First-principles data

trigonal In2GaAs3 in P3m1, No. 156 by HSEsol -> theoretical band gap 0.29 eV
wurtzite MgO in P6_3mc, No. 186 by HSE06 -> theoretical band gap 5.09 eV [observed: MgO (rock salt, Fm-3m): band gap = 7.7 eV]
hexagonal La5Si3 in P6_3/mcm, No. 193, on the lattice of La5Ge3 by GGA-PBE -> theoretical band gap 0.00 eV [observed: unstrained La5Si3 (I4/mcm): band gap = 0 eV (a metal, no gap)]
cubic GeAsO3 in Fm-3m, No. 225, on the lattice of PbAsO3 by AM05 -> theoretical band gap 0.70 eV
monoclinic PtNi3Si4 in Pm, No. 6, -1% biaxial strain in the (100) plane by GGA-PBE -> theoretical band gap 0.00 eV
orthorhombic PbSi3C4 in Pmm2, No. 25 by GGA-PBEsol -> theoretical band gap 0.79 eV
trigonal AlGaN2 in P3m1, No. 156 by GW (G0W0 from PBE) -> theoretical band gap 4.04 eV
Fe2Co2PdNi3 in Pmm2, +3% biaxial strain in the (001) plane, other dimensions held by GGA-PBEsol -> theoretical band gap 0.00 eV
AlN, -2.4% uniaxial strain along [11-20] by GW (G0W0 from PBE) -> theoretical band gap 5.96 eV [observed: unstrained AlN (wurtzite, P63mc): band gap = 6.1 eV (0 K)]
Sr2HfPbO6 in P4/mmm by HSEsol (remark: doubtful: the pseudopotential, basis or grid may have caused an error) -> theoretical band gap 1.92 eV
hexagonal YNbN2S in P-6m2, No. 187, +1% uniaxial strain along [0001] by PBE0@PBE -> theoretical band gap 1.75 eV
monoclinic Zn4TeSeS2 in Cm, No. 8 by revPBE -> theoretical band gap 0.93 eV
trigonal In2GaScP4 in P3m1, No. 156 by LDA -> theoretical band gap 0.82 eV
trigonal Ge2As2Te5 in P-3m1, No. 164 by HSE06@PBE -> theoretical band gap 0.53 eV
tetragonal Zr2Ga3Al3 in P-4m2, No. 115 by GGA-PBE -> theoretical band gap 0.00 eV
rutile (TiO2), +3% biaxial strain in the (100) plane, other dimensions held by optB86b-vdW -> theoretical band gap 1.70 eV [observed: unstrained TiO2 (rutile, P42/mnm): band gap = 3.0 eV]
BaSrZrPbO6 in Pmmm, on the lattice of BaSrZrTiO6 by HSE03 -> theoretical band gap 3.74 eV
orthorhombic Co2Pd in Immm, No. 71, -1.5% biaxial strain in the (001) plane by GGA-PBE -> theoretical band gap 0.00 eV
trigonal InGa2P3 in P3m1, No. 156, +0.5% biaxial strain in the (0001) plane by HSE06@PBE -> theoretical band gap 1.78 eV
DyNiSb in F-43m by HSE03 -> theoretical band gap 0.00 eV [observed: band gap = 0.13 eV (quoted experiment)]
hexagonal Ca2Ge in P6_3/mmc, No. 194, at 2 GPa by LDA -> theoretical band gap 0.00 eV
orthorhombic HfZrTi2O8 in Pmm2, No. 25 by GGA-PBEsol -> theoretical band gap 2.06 eV
trigonal HgZnS2 in P3m1, No. 156, +1.5% uniaxial strain along [11-20] by HSE06@PBE -> theoretical band gap 1.43 eV
Sb2Te3, two-dimensional (2D) nanosheet, -0.8% uniaxial strain along a shortest lattice vector by HSE06@PBE -> theoretical band gap 1.04 eV